At the PET-OMAD-S+D3(BJ) (machine-learned potential) level, HgZnSeTe [R3m] shows a volume per atom of 27.3 Å³/atom.
At the SevenNet-l3i5 (machine-learned potential) level, ordered AlP0.5As0.5 [R3m] shows a G_VRH of 36.16 GPa, a Hill-averaged Young's modulus of 93.69 GPa, a second-order elastic constant C11 of 133.7 GPa, a second-order elastic constant C12 of 53.69 GPa, a second-order elastic constant C13 of 42.53 GPa and a second-order elastic constant C33 of 142.9 GPa.
In the lab, NiSi2 (Fm-3m) shows a volume of 13.17 Å³/atom (diffraction). At the RPBE level, fluorite-type NiSi2 shows a volume per atom of 13.6 Å³/atom.
According to HSE06 hybrid DFT, HfSnO4 (hafnium tin oxide) [Cmmm] has a calculated E_gap of 4.04 eV.
At the revPBE level, Cs2VPbBr6 (cesium vanadium lead bromide) [Fm-3m] shows an E_f of -1.53 eV atom⁻¹.
According to HSE06@PBE, an atomically thin sheet of CdH2O2 has an IP of 5.69 eV.
According to PBE+U, SrMn4O7 [C2/c] has a net magnetization of 1.33 μB per atom.
At the PW91 level, SnGa2O4 (tin gallium oxide) [Ama2] shows a calculated E_gap of 3.03 eV.
According to GGA-PBEsol, a sheet of ZrSnSe4 has a N(E) within ~0.2 eV of EF of 0.195 states/eV per atom.
According to PET-OMat-S (machine-learned potential), RuNiCuAl3 intermetallic [P4mm] has a bulk modulus K of 152 GPa.
At the HSEsol level, RuO4 [C2/c] (+1.5% biaxial strain in the (100) plane) shows a calculated minimum direct band gap of 3.595 eV.
According to GGA-PBEsol, CuAlTi2O6 [R3] has a lowest zone-centre optic mode frequency (negative when imaginary) of 85.67 1/cm.
When unstrained O2Zr (monoclinic, P21/c) is measured, the highest zone-centre phonon is 757 cm⁻¹ (highest Raman-active mode, Raman spectroscopy). According to GGA-PBEsol, anatase-type O2Zr [I41/amd] ((001) in-plane biaxial strain of +3%) (remark: without LO-TO splitting) has a highest optical phonon frequency at Γ of 545 1/cm.
According to PBE+D3(BJ), ordered WSe1.25Te0.75 [P3m1] has a volume per atom of 21.4 Å³/atom.
At the rev-vdW-DF2 level, CdSnSbBi [Pmm2] (-3% biaxial strain in the (100) plane) shows a N(E) within ~0.2 eV of EF of 0.454 states/eV per atom, an average Fermi velocity of 6.987 10⁵ m/s and a half-trace of the in-plane stress tensor (compression negative) of -1.226 GPa.
In the lab, AlN (P63mc) shows a bulk modulus of 200 GPa (polycrystal, ultrasonic). According to PET-MAD-S 1.6 (machine-learned potential), AlN (aluminum nitride) has a bulk modulus K of 193 GPa.
At the GGA-PBE level, Fe3CdSn [R3m] (-0.75% biaxial strain in the (0001) plane) shows a lattice parameter a of 5.257 Å, a cell length c of 19.98 Å, a D_calc of 8.303 g cm⁻³, a mean nearest-neighbour (NN) spacing of 2.574 Å, a shortest bond length from Sn to its first coordination sphere of 2.644 Å and a d_max from Sn to its first coordination shell of 3.037 Å.
At the r²SCAN+D4 level, MgLa2O4 (magnesium lanthanum oxide) [I4/mmm] (shear strain of +0.75% between the [110] and [001] directions) (remark: doubtful) shows a hole effective mass mh* harmonically averaged over directions of 1.762 m0.
Experiment gives unstrained AgCl (Fm-3m) a volume of 21.33 Å³/atom (diffraction). According to GGA-PBEsol, rocksalt AgCl [Fm-3m] (uniaxial [110] strain of -1.5%) has a volume per atom of 20.1 Å³/atom.
According to PET-OMat-S (machine-learned potential), As2HgO6 [P-31m] (+2.25% biaxial strain parallel to (0001), zero out-of-plane strain) (remark: without LO-TO splitting) has a highest optical phonon frequency at Γ of 667 1/cm.
According to rVV10, Ge2Ni11Te4 [P4mm] (external pressure of 2 GPa) has a N(E) within ~0.4 eV of EF of 0.710 states/eV per atom.
At the rev-vdW-DF2 level, TiMoS4 [P-6m2] (-0.5% uniaxial strain along [1-100]) (remark: doubtful) shows a N(E) within ~0.2 eV of EF of 0.184 states/eV per atom.
According to GGA-PBEsol, ordered Sn0.25Si0.75C [Amm2] (+1.6% [100] uniaxial strain, lateral dimensions fixed) has a calculated minimum direct band gap of 1.333 eV.
According to r2SCAN meta-GGA, Zr3Ag3Hg2 intermetallic [Pmm2] (external pressure of 8 GPa) has a volume per atom of 18.8 Å³/atom.
At the GFN1-xTB (tight binding) level, SSeW [P-3m1] shows a G_VRH of 38.44 GPa, a Hill-averaged Young's modulus of 94.75 GPa, a second-order elastic constant C11 of 194.0 GPa, a second-order elastic constant C12 of 29.73 GPa and a second-order elastic constant C13 of 13.51 GPa.
According to GGA-PBEsol, ordered Ba0.5Sr0.5HfO3 [Cmmm] (uniaxial [100] strain of +1.5%) has a calculated minimum direct band gap of 3.818 eV.
At the DFT-LDA level, BrNRe [P-6m2] shows an E_f of 0.23 eV atom⁻¹.
According to GGA-PBEsol, rocksalt CNb (-4.5% biaxial strain parallel to (111), zero out-of-plane strain) has a mean nearest-neighbour (NN) spacing of 2.158 Å, a shortest bond length from C to its first coordination sphere of 2.158 Å and a d_max from C to its first coordination shell of 2.158 Å.
At the GGA-PBE level, LaZrTaO6 (lanthanum zirconium tantalum oxide) [P312] shows a volume per atom of 14.7 Å³/atom.
When NTa (phase not stated) is measured, the formation enthalpy is -58.2 kcal/mol (298 K). At the optB86b-vdW level, zincblende NTa shows an E_f of -0.82 eV atom⁻¹.
At the DFT-LDA level, Cu3CoN (copper cobalt nitride) [R3m] shows a calculated E_gap of 0.00 eV.
Experiment gives GaAlO3 (alloy, R-3c) a band gap of 6.45 eV (film, XPS energy-loss onset). At the HSE06@PBE level, GaAlO3 [Cm] shows a calculated E_gap of 5.06 eV.